Calculated properties

Within GFN1-xTB (tight binding), phosphorus replacing sulfur in a sheet of MoSSe (with 25% phosphorus) is found to have a theoretical largest energy gap near the Fermi level of 1.024 eV and a theoretical energy gap between occupied and unoccupied states of 0.000 eV. Within DFT-PBEsol, HfZrTi2O8 (Amm2, #38) (remark: doubtful) is found to have a harmonic average of the effective mass of holes over crystal directions of 1.148 m₀. Within DFT-PBEsol, Al2CTe (R3m, #160) is found to have an incompressibility of 66 GPa. Within optB88-vdW, a (001)-oriented surface of rock-salt zirconium mononitride (film thickness 11.5 Å) (remark: doubtful: it includes the strain energy of another functional's geometry) is found to have a surface formation energy of 1.74 J/m². NbWS3Se (P3m1, #156) was studied in AM05, where its near-Fermi-level density of states (DOS, window half-width ≈ 0.4 eV) equals 0.376 states/eV per atom. Within DFT-r2SCAN, Pb4Te2SSe (Pmmm, #47) is found to have a mean atomic volume of 31.7 Å³/atom. A (001)-oriented surface of HT-clinoenstatite magnesium metasilicate (film thickness 7.4 Å) was studied in revPBE, where its ionisation energy equals 5.67 eV. Within DFT-PBEsol, a (11-20)-oriented surface of PbCdTe2 (R-3m, #166) (film thickness 8.8 Å) is found to have an ionisation energy of 4.76 eV. Within DFT-PBEsol, a (010)-oriented surface of titanium digermanide (TiGe2) (Immm, #71) (film thickness 5.3 Å) is found to have a near-Fermi-level density of states (DOS, window half-width ≈ 0.2 eV) of 0.741 states/eV per atom. The (100) surface of BaZnOS (Cmcm) (9.8 Å film) was studied in HSEsol, where its theoretical band gap equals 3.21 eV. In experiments on bulk BaZnOS (Cmcm), the band gap is 3.9 eV (powder, diffuse reflectance). Within DFT (LDA), a 2D form of PtPdS4 (P2/m, #10) (1 ML) is found to have an ionisation energy of 6.24 eV. A neutral B interstitial in MoN (P63/mmc) (32-atom cell, Mo-rich) was studied in DFT-r2SCAN, where its energy of formation equals 4.87 eV. Within DFT-PBE, platinum replacing palladium in MoSi2-type HfPd2 (1 out of 18) is found to have a substitutional energy of -0.52 eV. A (11-20)-oriented surface of HfMoN2 (P-6m2, #187) (film thickness 4.4 Å) was studied in PET-OMat-S (machine-learned potential), where its surface formation energy equals 1.85 J/m². Within DFT-PBE, a neutral H interstitial in GaAl3O6 (R3) (40-atom cell, from the pure elements) (remark: doubtful: it includes the strain energy of another functional's geometry) is found to have an energy of formation of 3.97 eV. Within rev-vdW-DF2, WMo3Te5Se3 (Pm, #6) is found to have a mean atomic volume of 23.8 Å³/atom.